crystal	symmetry	system	functional	cell volume per atom [Å³/atom]	measured
Ba2SrScO6	Fm-3m	under an applied pressure of 8 GPa	DFT-r2SCAN	15.5	-
calcium hydride	Fm-3m	-	PET-MAD-S 1.6 (machine-learned potential)	13.0	CaH2 (Pnma): volume = 12.25 Å³/atom (150 K, diffraction)
Ta2VSiC4	P3m1	-	PET-OMat-S (machine-learned potential)	12.6	-
Fe7InN2	Fm-3m	under biaxial strain of +1.5% in the (001) plane	DFT-PBEsol	10.9	-
Cs2TlAlCl6	Fm-3m	under biaxial strain of +0.75% in the (111) plane	DFT-PBEsol	30.3	-
KNaBeGeCl6	R3	under biaxial strain of +1% in the (0001) plane	DFT-HSE06	29.6	-
Ge2Si5C	P3m1	-	DFT-PBEsol	18.0	-
Zr3TiO8	P-43m	under an applied pressure of 5 GPa	TM	10.7	-